DFT results

WC run on delta′-Ti₂N finished: density of states N(E) averaged over approximately E_F ± 0.2 eV = 0.415 states/eV per atom
DFT-r2SCAN run on Pt5AlP (P4/mmm) finished: density of states N(E) averaged over approximately E_F ± 0.2 eV = 0.131 states/eV per atom
DFT-PBE run on Pt, +3.6% shear, axes [110] and [001] finished: density of states N(E) averaged over approximately E_F ± 0.2 eV = 1.731 states/eV per atom, mean carrier speed at the Fermi energy = 4.330 10⁵ m/s, isotropically averaged Drude plasma energy = 8.874 eV, direction-averaged ρλ = 3.599 10⁻¹⁶ Ω m²; vs observed: unstrained Pt (Fm-3m): plasma energy = 5.15 eV (Drude fit by eye to infrared optical constants)
revPBE run on hexagonal YPt₅ (P6/mmm) finished: density of states N(E) averaged over approximately E_F ± 0.2 eV = 0.759 states/eV per atom
DFT-r2SCAN run on rutile-type OsO₂, +3% biaxial (001) strain at constant perpendicular cell length finished: density of states N(E) averaged over approximately E_F ± 0.2 eV = 0.450 states/eV per atom, isotropically averaged Drude plasma energy = 3.228 eV, in-plane Drude plasma frequency = 3.311 eV, bare c-axis plasma frequency ω_p,c = 3.054 eV, direction-averaged ρλ = 17.17 10⁻¹⁶ Ω m², in-plane ρλ product = 16.34 10⁻¹⁶ Ω m²
DFT-r2SCAN run on YZnSn (P63mc), on the lattice of YAuSn finished: density of states N(E) averaged over approximately E_F ± 0.2 eV = 0.467 states/eV per atom
DFT-r2SCAN run on tetragonal ordered AgIn₀.₅Ga₀.₅ (P4/mmm), at the lattice parameters of Ag₂InSn finished: density of states N(E) averaged over approximately E_F ± 0.2 eV = 0.344 states/eV per atom, mean carrier speed at the Fermi energy = 11.75 10⁵ m/s, isotropically averaged Drude plasma energy = 8.528 eV, in-plane Drude plasma frequency = 8.724 eV, bare c-axis plasma frequency ω_p,c = 8.122 eV, direction-averaged ρλ = 9.018 10⁻¹⁶ Ω m²
DFT-PBE run on cubic LaMg₂ (Fd3̄m) finished: density of states N(E) averaged over approximately E_F ± 0.2 eV = 0.957 states/eV per atom
AM05 run on L12 ScAl3 (Pm-3m) finished: density of states N(E) averaged over approximately E_F ± 0.2 eV = 0.327 states/eV per atom, mean carrier speed at the Fermi energy = 7.198 10⁵ m/s, isotropically averaged Drude plasma energy = 5.785 eV, direction-averaged ρλ = 12.98 10⁻¹⁶ Ω m²
DFT-PBE run on D022 TiAl₃, uniaxially strained by +0.8% along [001] finished: density of states N(E) averaged over approximately E_F ± 0.2 eV = 0.431 states/eV per atom, mean carrier speed at the Fermi energy = 4.680 10⁵ m/s, E_strain = 0.559 meV atom⁻¹, σ (uniaxial, tension positive) = 1.634 GPa
DFT (LDA) run on hexagonal MgB₂, uniaxially strained by +1.6% along [0001] finished: density of states N(E) averaged over approximately E_F ± 0.2 eV = 0.235 states/eV per atom, mean carrier speed at the Fermi energy = 8.308 10⁵ m/s
DFT (LDA) run on tetragonal TiAg₂Al (P4mm) finished: density of states N(E) averaged over approximately E_F ± 0.2 eV = 0.613 states/eV per atom, mean carrier speed at the Fermi energy = 3.940 10⁵ m/s